DFT results

Compound & Space group & System & Functional & Remark & Theoretical band gap [eV] & observed \\
\hline
ScIn$_5$GaAl$_5$TeS$_{17}$ & P1, No. 1 & - & DFT-HSE06 & - & 2.93 & - \\
Cs$_4$ZnSe$_3$ & P$\bar{1}$, No. 2 & - & G0W0 with spin-orbit coupling & - & 3.57 & - \\
Tl$_2$WO$_4$ & P$\bar{1}$, No. 2 & - & DFT-HSE06 & - & 3.88 & - \\
AgCO$_3$ & Cmcm, No. 63 & - & DFT-r2SCAN & - & 0.21 & - \\
tetragonal Ru$_2$PrSi$_2$ & #129 & - & DFT-r2SCAN & 4f levels left out & 0.00 & - \\
FeGaAlSe$_4$ & I$\bar{4}$, No. 82 & - & DFT-HSE06 & - & 2.39 & - \\
Mn$_2$TiO$_5$ & Cmc2$_1$, No. 36 & - & DFT-HSE06 & - & 2.22 & - \\
Cu2Nb8O21 & C2/m & - & DFT-HSE06 & - & 2.28 & band gap 1.65 eV (powder, UV-vis diffuse reflectance) \\
BaAcSiO3N & Pnma & - & DFT-HSE06 & - & 4.19 & - \\
GeSi4H2I & C2/m & start: r²SCAN & GW (G0W0 from r2SCAN) & - & 2.25 & - \\
ZrN & R-3m & - & DFT-r2SCAN & - & 0.00 & ZrN (phase not stated): band gap 0 eV (metallic, no gap) \\
NaLiCuP & Pmn21 & - & DD-r2SCANH with spin-orbit coupling & - & 1.58 & - \\